At the r2SCAN level, Cu2CdSiO4 (C2/m) shows a static εr of 10.1.
According to HSE06, As1 Au4 Ca4 P3 (Fmm2) has a density of electronic states g(E) within roughly 0.4 eV on either side of the Fermi level of 0.168 states/eV per atom and a ΔE_mix vs. P6̄m2 CaAuAs and P6̄m2 CaAuP of 0.385 meV/atom.
At the HSE06 level, Hf1 Mg1 Pd2 (Fm3̄m) (+1% biaxial strain parallel to (111)) shows a calculated band-gap energy of 0.00 eV.
At the BEEF-vdW level, Bi1 Mg1 O3 (R3̄) shows an effective mass of electrons of 0.71 m_0.
According to rVV10, Mo7Ge (Pm-3) has a density of electronic states g(E) within roughly 0.2 eV on either side of the Fermi level of 0.835 states/eV per atom.
At the r2SCAN+D3(BJ) level, CaZnOS (P63mc) (-0.75% uniaxial strain along [11-20]) shows an E(ε) − E(0) of 0.324 meV/atom and a uniaxial tensile stress (negative in compression) of -0.817 GPa.
According to LDA, H5 I2 N1 (Imm2) has a volume per atom of 17.6 Å³ per atom.
According to PBEsol, KIrS2 (P63/mmc) has an effective mass of electrons of 0.40 m_0.
According to MACE-MPA-0 (machine-learned potential), In1 S2 Y1 (P6₃/mmc) has a formation energy per atom of -1.42 eV per atom.
According to r2SCAN, YPdZn4 (R3m) has a volume per atom of 16.6 Å³ per atom.
At the HSE06 level, bridgmanite (MgSiO3) (Pnma) (remark: without LO-TO splitting) shows a highest Γ-point phonon frequency of 874 cm^-1. In experiments on MgSiO3 (R-3), the highest zone-centre phonon is 802 cm⁻¹ (powder, 293 K, Raman spectroscopy).
At the r2SCAN level, Al1 Ta3 Zr2 (Cmmm) shows a formation energy per atom of 0.00 eV per atom.
According to r2SCAN+D3(BJ), V3Te2 (I4/mmm) has a lowest optical phonon frequency at Γ (imaginary shown as negative) of 45.38 cm^-1.
According to SevenNet-l3i5 (machine-learned potential), Na1 O2 Rb5 Te1 (P4/mmm) has a formation energy per atom of -1.02 eV per atom.
At the HSE03 level, La4 Sc1 (R3̄m) (at 2 gigapascals) shows a volume per atom of 33.3 Å³ per atom.
At the r2SCAN level, As1 Br5 Rb2 (I4mm) shows a volume per atom of 36.9 Å³ per atom.